vdW-DF-cx run on L12 Al3Y finished: electronic DOS in a window of about ±0.2 eV centered on the Fermi energy = 0.323 states/eV per atom, ⟨vF⟩ = 7.636 10⁵ m/s, G_VRH = 64.07 GPa, Young's modulus (Voigt–Reuss–Hill average) = 151.3 GPa, C11 = 160.2 GPa, C12 = 38.49 GPa
PBEsol run on InPdAu2 (P4/mmm), -3% (001) biaxial strain, out-of-plane dimension fixed finished: electronic DOS in a window of about ±0.2 eV centered on the Fermi energy = 0.409 states/eV per atom, ⟨vF⟩ = 7.228 10⁵ m/s, E_strain = 34.17 meV atom⁻¹, mean in-plane stress (negative in compression) = -11.47 GPa
PBE run on ordered Zr0.4Ti0.6N (R-3m), +0.5% equibiaxial strain in (0001) finished: electronic DOS in a window of about ±0.2 eV centered on the Fermi energy = 0.410 states/eV per atom, E_strain = 0.673 meV atom⁻¹, mean in-plane stress (negative in compression) = 2.213 GPa
AM05 run on RuCo2 (P-3m1), on the lattice of RuIr2 finished: electronic DOS in a window of about ±0.2 eV centered on the Fermi energy = 1.742 states/eV per atom, ⟨vF⟩ = 2.621 10⁵ m/s, spin polarization ratio near the Fermi energy = -35.32 %, highest spin magnetic moment among all atomic sites = 1.861 μB
PBE run on PtCoGeSi (Pm) finished: electronic DOS in a window of about ±0.2 eV centered on the Fermi energy = 0.276 states/eV per atom
PBEsol run on ordered W0.5Mo0.5 (Cmmm), +0.8% equibiaxial strain in (100) finished: electronic DOS in a window of about ±0.2 eV centered on the Fermi energy = 0.551 states/eV per atom, ⟨vF⟩ = 7.697 10⁵ m/s, E_strain = 3.361 meV atom⁻¹, mean in-plane stress (negative in compression) = 4.328 GPa
LDA run on GaNiMn2N (P4/mmm), sheared by +5.4% between the [001] and [100] axes finished: electronic DOS in a window of about ±0.2 eV centered on the Fermi energy = 0.579 states/eV per atom, spin polarization ratio near the Fermi energy = -7.44 %, highest spin magnetic moment among all atomic sites = 1.413 μB, E_strain = 7.154 meV atom⁻¹, shear stress σs = 4.221 GPa
PBE run on Cu2OSe (R-3m) finished: electronic DOS in a window of about ±0.2 eV centered on the Fermi energy = 0.454 states/eV per atom, ⟨vF⟩ = 5.157 10⁵ m/s
PBEsol run on GaAg2Li (Fm-3m) finished: electronic DOS in a window of about ±0.2 eV centered on the Fermi energy = 0.267 states/eV per atom, ⟨vF⟩ = 12.34 10⁵ m/s, G_VRH = 31.54 GPa, Young's modulus (Voigt–Reuss–Hill average) = 84.18 GPa, C11 = 100.8 GPa, C12 = 76.90 GPa
PBEsol run on ordered Sn0.375Si0.625 (P3m1) finished: electronic DOS in a window of about ±0.2 eV centered on the Fermi energy = 0.079 states/eV per atom
AM05 run on ordered MnSe0.5Te0.5 (P-6m2), uniaxially strained by -1.2% along [0001] (remark: doubtful) finished: electronic DOS in a window of about ±0.2 eV centered on the Fermi energy = 0.256 states/eV per atom
PBE run on Sn (Imma) finished: electronic DOS in a window of about ±0.2 eV centered on the Fermi energy = 0.500 states/eV per atom, ⟨vF⟩ = 12.26 10⁵ m/s
LAK run on SbVAs2Cl2 (P-6m2) (remark: doubtful) finished: electronic DOS in a window of about ±0.2 eV centered on the Fermi energy = 0.232 states/eV per atom, spin polarization ratio near the Fermi energy = 47.82 %
LDA run on VMoS2Se2 (P3m1) (remark: doubtful: the average over energy may be far from the value at the Fermi level itself, and can even change the other way) finished: electronic DOS in a window of about ±0.2 eV centered on the Fermi energy = 0.438 states/eV per atom, spin polarization ratio near the Fermi energy = -19.67 %
PBEsol run on D0a Ni3Ta finished: electronic DOS in a window of about ±0.2 eV centered on the Fermi energy = 0.609 states/eV per atom
PBE run on MoAs (Pnma), with the lattice vectors of FeAs finished: electronic DOS in a window of about ±0.2 eV centered on the Fermi energy = 0.422 states/eV per atom
PBE run on GaBBi2 (P3m1), -0.8% equibiaxial strain in (0001) finished: electronic DOS in a window of about ±0.2 eV centered on the Fermi energy = 0.238 states/eV per atom, mean in-plane stress (negative in compression) = -0.743 GPa
PBEsol run on CrNbN2 (P4/mmm) finished: electronic DOS in a window of about ±0.2 eV centered on the Fermi energy = 0.449 states/eV per atom, ⟨vF⟩ = 6.072 10⁵ m/s, spin polarization ratio near the Fermi energy = 2.93 %, highest spin magnetic moment among all atomic sites = 2.106 μB
r2SCAN run on SnMo3Se8, two-dimensional (2D) nanosheet finished: electronic DOS in a window of about ±0.2 eV centered on the Fermi energy = 0.287 states/eV per atom
PBE run on Ag3Co3Fe2 (P4mm), uniaxially strained by -0.75% along [001] finished: electronic DOS in a window of about ±0.2 eV centered on the Fermi energy = 0.760 states/eV per atom, highest spin magnetic moment among all atomic sites = 2.868 μB
PBE run on Bi2Tl (P6/mmm) finished: electronic DOS in a window of about ±0.2 eV centered on the Fermi energy = 0.505 states/eV per atom, ⟨vF⟩ = 10.14 10⁵ m/s
LDA run on AgSb2AlTe5 (P3m1) finished: electronic DOS in a window of about ±0.2 eV centered on the Fermi energy = 0.206 states/eV per atom
PBEsol run on ReMo (Pm-3m), at a pressure of 16 GPa finished: electronic DOS in a window of about ±0.2 eV centered on the Fermi energy = 0.873 states/eV per atom, ⟨vF⟩ = 6.700 10⁵ m/s
PBE run on PbCdLi2 (Fm-3m) finished: electronic DOS in a window of about ±0.2 eV centered on the Fermi energy = 0.341 states/eV per atom, ⟨vF⟩ = 10.40 10⁵ m/s, G_VRH = 16.52 GPa, Young's modulus (Voigt–Reuss–Hill average) = 42.56 GPa, C11 = 41.83 GPa, C12 = 29.22 GPa
SCAN run on SrBaAs (I4/mmm) finished: electronic DOS in a window of about ±0.2 eV centered on the Fermi energy = 0.341 states/eV per atom
LDA run on Ba2OsAlO6 (Fm-3m) (remark: not the ground state) finished: electronic DOS in a window of about ±0.2 eV centered on the Fermi energy = 0.633 states/eV per atom, spin polarization ratio near the Fermi energy = 1.19 %, highest spin magnetic moment among all atomic sites = 0.629 μB
PBE run on HfPdO3 (R-3), +3% strain along the [0001] axis, no transverse cell relaxation finished: electronic DOS in a window of about ±0.2 eV centered on the Fermi energy = 1.105 states/eV per atom, E_strain = 6.142 meV atom⁻¹, uniaxial normal stress (compression negative) = 4.941 GPa
PBEsol run on NbC (P63/mmc), on the lattice of NbN finished: electronic DOS in a window of about ±0.2 eV centered on the Fermi energy = 0.695 states/eV per atom, ⟨vF⟩ = 4.055 10⁵ m/s, G_VRH = 160.9 GPa, Young's modulus (Voigt–Reuss–Hill average) = 425.1 GPa, C11 = 568.1 GPa, C12 = 255.8 GPa [measured: unstrained NbC (Fm-3m): shear modulus 198 GPa (room-temperature experiment of Brown et al. 1966), Young's modulus 580 GPa]
LDA run on SnHgSTe (Amm2) finished: electronic DOS in a window of about ±0.2 eV centered on the Fermi energy = 0.283 states/eV per atom, ⟨vF⟩ = 7.039 10⁵ m/s
PBE+D3(BJ) run on Pt3Se4Te2 (P-3m1), +1.5% biaxial strain in the (0001) plane (remark: doubtful: the k-mesh, or the interpolation on it, may be too coarse) finished: electronic DOS in a window of about ±0.2 eV centered on the Fermi energy = 0.303 states/eV per atom
PBEsol run on ordered Ta0.2Nb0.8N (Amm2) finished: electronic DOS in a window of about ±0.2 eV centered on the Fermi energy = 0.112 states/eV per atom
LDA run on ZrP (Fm-3m) finished: electronic DOS in a window of about ±0.2 eV centered on the Fermi energy = 0.443 states/eV per atom, ⟨vF⟩ = 8.046 10⁵ m/s